AgInCl₄ (#82) by DFT (PBEsol) → incompressibility 4 GPa
Pd₁₀MgZn (#12) by r2SCAN meta-GGA → mean bond length between the Mg site and its 12 nearest neighbours 2.771 Å
Sr₄Ga₂Al (#166) by SevenNet-0 (machine-learned potential) → cell volume per atom 34.6 Å³/atom
HgPb₃Se₃Te (#160) by DFT (PBEsol) → average electron effective mass 0.16 m_e
B₃N₂Sb (#115) by SCAN → N(E) within ~0.4 eV of E_F 0.176 states/eV per atom
Zn₃CdO₂S₂ (#5), +1% biaxial strain in the (001) plane by HSE06 hybrid DFT → cell volume per atom 16.7 Å³/atom
HfZrSb (C2/c) by MACE-MPA-0 (machine-learned potential) → transverse sound velocity v_t of the polycrystalline aggregate 1.984 km/s, Debye temperature from elastic wave velocities 236.0 K
orthorhombic Cu2GeSe3 (Imm2), -1% biaxial strain in the (001) plane by BEEF-vdW → N(E) within ~0.2 eV of E_F 0.171 states/eV per atom, elastic strain energy 0.973 meV per atom, ⟨σ_∥⟩ (tension positive) -0.651 GPa
BaScSb (#129) by DFT (PBEsol) (remark: doubtful) → ρ_ph(300 K) in the ab plane 139.8 μΩ cm, phonon-limited resistivity along the c axis at 300 K 233.9 μΩ cm, electron-phonon coupling strength λ 0.719, electron mean free path λ (300 K) 2.775 nm
TiCu3 (P4/mmm) by DFT (PBEsol) → directionally averaged resistivity–mean free path product 7.420 10⁻¹⁶ Ω m², ab-plane ρ × λ 6.486 10⁻¹⁶ Ω m², out-of-plane (c-axis) ρλ product 10.42 10⁻¹⁶ Ω m², ν_VRH 0.362, polycrystalline longitudinal sound velocity 5.155 km/s, transverse sound velocity v_t of the polycrystalline aggregate 2.395 km/s
AgCu₂Al₄ (#139) by DFT (PBEsol) → N(E) within ~0.2 eV of E_F 0.309 states/eV per atom
Cu₂S (#12) by TASK → calculated bandgap energy 0.27 eV; vs lab value: Cu2S (phase not stated): band gap = 1.2 eV
RbRaF₆ (#200) by PET-MAD-S 1.6 (machine-learned potential) (remark: without LO-TO splitting) → maximum zone-center phonon frequency (no LO-TO splitting) 259 cm⁻¹
Ta2Si3C4Ge (I-4m2), -3% biaxial strain in the (110) plane by r2SCAN meta-GGA → cell volume per atom 13.3 Å³/atom
In2Sb2S3Se3 (R3m) by rVV10 → cell volume per atom 25.8 Å³/atom
Ca3Mg3Ag2Au4 (Cm) by DFT (PBEsol) → cell volume per atom 21.5 Å³/atom
chalcopyrite BeSiAs₂ by DD-r2SCANH → calculated bandgap energy 1.74 eV
Mg₃HgS₄ (#215) by rSCAN → calculated bandgap energy 2.46 eV
SrAg₂P (#119) by r2SCAN+rVV10 (remark: doubtful: it includes the strain energy of another functional's geometry) → E_form -0.43 eV per atom
AgZn₂Al (#119) by DFT (PBEsol) (remark: without LO-TO splitting) → maximum zone-center phonon frequency (no LO-TO splitting) 234 cm⁻¹
Rb₅AuI₄ (#139), +1.5% biaxial strain in the (001) plane by DFT (PBEsol) (remark: without LO-TO splitting) → maximum zone-center phonon frequency (no LO-TO splitting) 92 cm⁻¹
TlCoCl₃ (#194) by r2SCAN meta-GGA (remark: doubtful: the cells may be in different spin or electronic states, so their differences needn't come from the stated change; without LO-TO splitting) → maximum zone-center phonon frequency (no LO-TO splitting) 287 cm⁻¹
Pb₃SnSTe₃ (#160), -2% uniaxial strain along [0001] by HSE06 hybrid DFT (remark: without LO-TO splitting) → maximum zone-center phonon frequency (no LO-TO splitting) 184 cm⁻¹
emplectite (CuBiS₂) by r2SCAN meta-GGA → cell volume per atom 22.0 Å³/atom; vs lab value: volume = 21.85 Å³/atom (diffraction)